- W3S2Se2Te2 [P3m1], -3% isotropic strain within the (0001) plane: vdW-DF-cx atomic volume 20.5 Å^3/atom
- MoAl5 [P321]: PET-OMAD-S (machine-learned potential) atomic volume 15.2 Å^3/atom [expt.: volume = 15.45 Å³/atom (diffraction)]
- Pd4AuIn [C2/m]: DFT (r2SCAN) atomic volume 16.1 Å^3/atom
- LiMgPdSn [P4_222]: PET-OMat-S (machine-learned potential) atomic volume 17.6 Å^3/atom [expt.: LiMgPdSn (F-43m): volume = 16.54 Å³/atom (diffraction)]